First-principles data

With PBEsol, we obtain for Pt5Ag intermetallic (P4/mmm, No. 123) a volume per atom of 15.3 Å³/atom.

Calculations on the indium gallium antimonide InGa2Sb3 (C2221, No. 20) with PBEsol yield a volume per atom of 24.1 Å³/atom.

Calculations on GaIn3Sb4Se4Te8 (Pm, No. 6) with rev-vdW-DF2 yield a volume per atom of 29.6 Å³/atom.

With LDA, we obtain for F3I3Ti2 (Amm2, No. 38) a volume per atom of 25.2 Å³/atom.

With LDA, we obtain for Cd4HgSeTe4 (Cm) a volume per atom of 32.3 Å³/atom.

With r2SCAN, we obtain for Ni2InGa2 intermetallic (P-3m1, No. 164) a volume per atom of 15.1 Å³/atom.

With HSE06, we obtain for Ag4GeSe2SiTe4 (Cm, No. 8) a volume per atom of 29.0 Å³/atom.

With Stillinger-Weber (force field), we obtain for CdHg6Se4Te8Zn5 (Fmm2, No. 42) a volume per atom of 29.3 Å³/atom.

With LDA, we obtain for KGaTe2 (I-42d) a volume per atom of 33.6 Å³/atom.

Calculations on ruthenium diselenide (C2/m, No. 12) with r²SCAN+D3(BJ) yield a volume per atom of 20.2 Å³/atom. In the lab, RuSe2 (Pa-3) shows a volume of 17.42 Å³/atom (diffraction).

With HSE06, we obtain for AlNO2Zn2 (Cmc21, No. 36) a volume per atom of 11.3 Å³/atom.

Calculations on Mo2Pd3 (I4/mmm) with MEAM (force field) (remark: doubtful: it relaxed to a cell whose proportions differ from the given one's by over 8%) yield a volume per atom of 15.0 Å³/atom.

With PBEsol, we obtain for MgSc5Cu4Ni2 intermetallic (Cm, No. 8) a volume per atom of 15.9 Å³/atom.

With PBEsol, we obtain for YNi4Sn6 (I-42m) a volume per atom of 19.0 Å³/atom.

With r2SCAN, we obtain for Ni12AlAgCu2 intermetallic (P-1, No. 2) a volume per atom of 11.2 Å³/atom.

Calculations on half-Heusler HfPtPb (F-43m) with r2SCAN yield a volume per atom of 22.2 Å³/atom.

With PBEsol, we obtain for the silver gold oxide Ag5Au3O8 (P-1, No. 2) (remark: doubtful: it relaxed to a cell whose proportions differ from the given one's by over 8%) a volume per atom of 14.9 Å³/atom.

With r2SCAN, we obtain for the zirconium selenide Zr3Se4 (C2/m, No. 12) a volume per atom of 22.8 Å³/atom.

With r2SCAN, we obtain for Sc3InAl2N6 (Cm) a volume per atom of 13.3 Å³/atom.

With PBEsol, we obtain for CeTeCl (P4/nmm) a volume per atom of 26.3 Å³/atom.

With HSE06, we obtain for Ti2VNb2Cr2 intermetallic (C2/m, No. 12) a volume per atom of 14.9 Å³/atom.

Calculations on CrNi2 (I4/mmm) with r2SCAN yield a volume per atom of 10.6 Å³/atom.

Calculations on PdAg intermetallic (P-6m2, No. 187) with PET-MAD-S 1.6 (machine-learned potential) yield a volume per atom of 16.1 Å³/atom.

Calculations on Ti2In5 intermetallic (P4/mbm, No. 127) with r2SCAN yield a volume per atom of 21.5 Å³/atom.

With MACE-MPA-0 (machine-learned potential), we obtain for Ba2AuO2I (R-3m) a volume per atom of 29.9 Å³/atom.

With MS-PBEl, we obtain for GeHf3SiTa (Aem2, No. 39) a volume per atom of 17.9 Å³/atom.

With r2SCAN, we obtain for the cesium tin mercury telluride Cs2SnHg2Te4 (C2/m, No. 12) a volume per atom of 38.8 Å³/atom.

Calculations on Mg5S4Se2Sr (C2, No. 5) with PET-OMAD-S (machine-learned potential) yield a volume per atom of 19.8 Å³/atom.

With PET-OMat-S (machine-learned potential), we obtain for Al2TeSe4 (I4/m) a volume per atom of 28.6 Å³/atom.

Calculations on Y2Te3 (Fddd) with SevenNet-l3i5 (machine-learned potential) yield a volume per atom of 35.7 Å³/atom.

Calculations on HfIrSn (F-43m) with r2SCAN yield a volume per atom of 21.2 Å³/atom.

Calculations on As4PSbSc8Se2 (C2/m, No. 12) with r2SCAN yield a volume per atom of 21.0 Å³/atom.